DFT (PBE) predicts that ordered Hf₀.₅Zr₀.₅SiO₄ (space group I4̄m2, No. 119) (+4.5% isotropic strain within the (001) plane) has a calculated band-gap energy of 4.47 eV.

revPBE+D3(BJ) gives chalcopyrite copper aluminum disulfide (space group I4̄2d, No. 122) (+1% [100] uniaxial strain) a directionally averaged hole effective mass (harmonic mean) of 0.744 m0. As measured, unstrained CuAlS2 (I-42d) has a hole mass of 1.1 m_e (single crystal, heavy holes, topmost valence band V1, from exciton translation mass 1.0-1.3, exciton reflectivity analysis).

DFT (PBEsol) predicts that NaH₂As₃O₉ (space group P1̄, No. 2) (+1% isotropic strain within the (001) plane) has a calculated band-gap energy of 2.73 eV.

DFT (PBEsol) predicts that KCaZrBiO6 (space group F-43m) (on the lattice of KCaZrNbO6) (remark: doubtful) has a directionally averaged hole effective mass (harmonic mean) of 1.292 m0.

DFT-LDA gives In₂GeSiO₇ (space group Cm, No. 8) (-2.25% (001) biaxial strain, out-of-plane dimension fixed) a directionally averaged hole effective mass (harmonic mean) of 1.998 m0.

r2SCAN meta-GGA gives NiAgIn4 (space group I422) (-0.5% biaxial strain in the (001) plane) a mean atomic volume of 20.1 Å3/atom.

DFT (PBE) gives a 2D form of VScTe₁₀ (biaxial strain ε∥ = +0.8%) a magnetization M of 0.06 Bohr magnetons per atom.

PET-OMat-S (machine-learned potential) gives ZnCd₂NiMg₂ (space group F222, No. 22) an E_f of -0.12 eV atom⁻¹.

PBE+D3(BJ) predicts that ordered WS₁.₂₅Te₀.₇₅ (space group P3m1, No. 156) has a mean atomic volume of 19.7 Å3/atom.

DFT (PBE) gives TiSi₂C₃ (space group P3m1, No. 156) (+3% [0001] uniaxial strain) a calculated minimum direct band gap of 1.141 eV.

DFT (PBE) predicts that SiZrCN (space group P4/mmm) has an elastic stiffness constant C13 of 83.75 GPa, an elastic stiffness constant C33 of 313.0 GPa, an elastic stiffness constant C44 of 101.9 GPa, a polycrystalline Poisson's ratio ν (Hill average) of 0.208, a polycrystalline longitudinal sound velocity of 8.706 km s⁻¹ and a polycrystalline transverse sound velocity of 5.284 km s⁻¹.

DFT (PBE) gives rock-salt rubidium chloride (space group Fm3̄m, No. 225) (at a pressure of 1.5 GPa) a mean atomic volume of 34.4 Å3/atom. As measured, RbCl (Fm-3m) at ambient pressure has a volume of 35.63 Å³/atom (diffraction).

MS2 predicts that InAl5As6 (space group P3m1) has a directionally averaged hole effective mass (harmonic mean) of 0.293 m0.

DFT-LDA gives eta2-CuAl (space group C2/m, No. 12) (+4.5% [001] uniaxial strain) a density of states within about 0.2 eV of the Fermi energy of 0.209 states/eV per atom, an E_strain of 13.19 meV per atom and a σ (uniaxial, tension positive) of 7.079 GPa.

DFT (PBE) gives Fe₂O₃ (ferric oxide) (space group R3̄c, No. 167) (-3% [0001] uniaxial strain, lateral dimensions fixed) an avg. NN distance rNN of 1.878 Å, a smallest first-neighbour distance of iron of 1.878 Å and a distance from Fe to its farthest first-shell neighbor of 1.950 Å.

DFT (PBE) gives CuPt-ordered InP₀.₅As₀.₅ (+1.5% isotropic strain within the (0001) plane) a mean atomic volume of 28.4 Å3/atom.

PET-OMat-S (machine-learned potential) gives AlNi₃Pd₃Fe (space group P4̄m2, No. 115) an incompressibility of 152 GPa.

r2SCAN meta-GGA predicts that GaTi₂B (space group P6₃/mmc, No. 194) has a mean atomic volume of 14.7 Å3/atom.

PET-OMat-S (machine-learned potential) predicts that Ta₆C₅ (space group C2/m, No. 12) has a lowest optical-branch frequency at the BZ center (negative for an imaginary mode) of 125.5 1/cm.

DFT (PBEsol) gives Cu₂TaZr (space group P4mm, No. 99) a density of 10.56 g/cm^3, an avg. NN distance rNN of 2.693 Å, a lattice parameter along the a axis of 4.458 Å, a unit cell dimension c of 9.476 Å and an average first-shell bond length around the Ta site of 2.775 Å.

DFT (PBEsol) gives LaYO3 (space group P3m1) (at 10 GPa) a mean atomic volume of 13.7 Å3/atom.

DFT (PBE) gives AuCl (gold(I) chloride) (space group P6₃/mmc, No. 194) (remark: doubtful) a lowest optical-branch frequency at the BZ center (negative for an imaginary mode) of -93.19 1/cm.

r2SCAN meta-GGA predicts that ZrOS (zirconium oxysulfide) (space group F4̄3m, No. 216) has an E_f of -2.10 eV atom⁻¹.

DFT (PBEsol) gives SnTi₂PbO₆ (space group P4/mmm, No. 123) a mean atomic volume of 12.0 Å3/atom.